According to HSE06+D3, VNO2F6 (#65) has a calculated band gap of 5.12 eV.
According to hybrid DFT (HSE06), CaSiP2O8 (C2/c) (-3.6% uniaxial strain along [001]) has a calculated band gap of 7.80 eV.
According to DFT (LDA), ordered TiSi0.5Ge0.5 (#47) (+4.5% [001]/[100] shear strain) has a calculated band gap of 0.00 eV.
According to hybrid DFT (HSE06), WSnS3Se (#6) (remark: doubtful: it includes the strain energy of another functional's geometry) has a ΔH_f of -0.34 eV/atom.
According to hybrid DFT (HSE06), MgPb4SSe4 (I4/m) (at 3 GPa) has an a of 9.292 Å, a cell parameter along the c axis of 5.982 Å, a theoretical density of 7.722 g/cc, a mean NN distance of 2.778 Å, a shortest Pb nearest-neighbour distance of 2.859 Å and a longest Pb–neighbour distance in the first coordination sphere of 3.159 Å.
At the DFT (PBEsol) level, Sc4P2SbAsO16 (Immm) (-1.2% uniaxial strain along [010]) shows a strong-absorption edge at α = 10 × 10⁴ cm⁻¹ of 4.510 eV, a reflectance (589 nm) of 15.37 %, a n(589 nm) of 2.286, an extinction coefficient k at 589 nm of 0.080, a n(193 nm) of 2.236 and an extinction coefficient k at 193 nm of 0.810.
According to TASK, Co6PtGe4 (#156) (biaxial ε_∥ = -1.5%, (0001) plane) has a calculated band gap of 0.00 eV.
According to MACE-MPA-0 (machine-learned potential), ordered In0.2Ga0.8As (#8) has a B_0 of 59 GPa.
At the GFN1-xTB (tight binding) level, white tin (Sn) (+2.4% [001] uniaxial strain) shows a volume per atom of 22.7 Å³/atom. When unstrained Sn (I41/amd) is measured, the volume is 27.05 Å³/atom (diffraction).
At the DFT (r2SCAN) level, Ca2N2S (#15) (under 2 GPa pressure) shows a longest N–neighbour distance in the first coordination sphere of 1.240 Å and a ΔV/V of -3.126 %.
According to DFT (PBEsol), In4Al2P3As3 (P3m1) has an orientationally averaged effective hole mass (harmonic average) of 0.122 m_e, an isotropic shear modulus μ (Hill approximation) of 32.59 GPa, a Hill-averaged Young's modulus of 83.99 GPa, an elastic modulus C11 of 116.3 GPa and an elastic modulus C12 of 44.55 GPa.
According to SCAN+rVV10, TaCoCu4 (#216) has a volume per atom of 11.9 Å³/atom.
At the MS0 level, PbGe3C2 (#156) (biaxial ε_∥ = -2.25%, (11-20) plane) shows an electronic density of states near the Fermi level (within about 0.2 eV) of 0.095 states/eV per atom, a strain energy per atom of 11.42 meV atom⁻¹ and a mean biaxial stress (tension positive) of -4.721 GPa.
According to LAK, Pd2Ni3GeSi3 (#38) (remark: doubtful) has an electronic density of states near the Fermi level (within about 0.2 eV) of 0.327 states/eV per atom.
According to r²SCAN+D3(BJ), Cs2AgBiBr6 double perovskite (under 3 GPa pressure) has an orientationally averaged effective hole mass (harmonic average) of 0.318 m_e.
At the DFT (r2SCAN) level, Ba3Sc2Bi4 (#12) (biaxial ε_∥ = -1.5%, (100) plane) shows a volume per atom of 39.0 Å³/atom.